{"formula": "TiPdSi2", "sg": "P21/m", "case": "(010) surface, 3.5 Å film", "xc": "PBE", "electron work function [eV]": 4.32}
{"formula": "C", "sg": "R-3m", "case": "atomically thin sheet, 1 monolayer", "measured": "C (graphene, P63/mmc): work function 4.6 eV (monolayer)", "xc": "rVV10", "remark": "doubtful", "electron work function [eV]": 4.29}
{"formula": "ordered Al₀.₅In₀.₅N", "sg": "R-3m", "case": "(11-20) face, 9.2 Å slab", "xc": "PBE", "electron work function [eV]": 4.74}
{"formula": "PbSnSe₂", "sg": "R-3m", "case": "(11-20) face, 6.4 Å slab", "xc": "PBE", "electron work function [eV]": 4.08}
{"formula": "NiAg₂Al₃", "sg": "P4/mmm", "case": "(110) face, 8.4 Å slab", "xc": "LDA", "electron work function [eV]": 4.63}
{"formula": "BiAs", "case": "thin film exposing the (100) face, with a thickness of about 11 Å", "xc": "PBE+D3(BJ)", "electron work function [eV]": 4.23}
{"formula": "NbMo2", "sg": "Fmmm", "case": "(100) surface, 6.4 Å film", "xc": "r2SCAN", "remark": "doubtful: the cells may differ in a second way, such as a distortion that only some of them made, so their differences needn't come from the stated change", "electron work function [eV]": 3.71}
{"formula": "ordered PtGe₀.₅Si₀.₅", "case": "thin film exposing the (100) face, ~10 Å thick ({110} of the parent tetragonal lattice), outermost Ge replaced by Pb", "xc": "PBEsol", "electron work function [eV]": 3.92}
{"formula": "Sb₂Te₃", "case": "neutral Sb monovacancy (VSb) in a sheet, 35-site supercell", "xc": "WC", "remark": "doubtful", "electron work function [eV]": 5.11}
{"formula": "arsenopyrite-type RuSbTe", "case": "(001) face, 12.1 Å slab", "xc": "HSE06", "electron work function [eV]": 4.93}
{"formula": "GeAsSe", "case": "neutral As monovacancy (VAs) in a sheet, 24-site supercell", "xc": "PBE", "remark": "doubtful", "electron work function [eV]": 4.70}
{"formula": "TiNbC2", "sg": "P4/mmm", "case": "(110) surface, 8.8 Å film", "xc": "PBEsol", "electron work function [eV]": 3.96}
{"formula": "Mo₂ReS₃Se₃", "sg": "Cm", "case": "atomically thin sheet, 1 monolayer", "xc": "PBE+D3(BJ)", "remark": "doubtful", "electron work function [eV]": 3.98}
{"formula": "ordered Sc₀.₈Al₀.₂N", "sg": "C2/m", "case": "(100) face, 9.0 Å slab", "xc": "r2SCAN", "electron work function [eV]": 3.40}
{"formula": "ReSTe", "sg": "P6₃mc", "case": "atomically thin sheet, 4L", "xc": "LDA", "remark": "doubtful", "electron work function [eV]": 4.08}
{"formula": "alpha-Zr", "case": "(0001) face, 12.8 Å slab", "measured": "Zr (P63/mmc): work function 4.09 eV", "xc": "LDA", "electron work function [eV]": 4.62}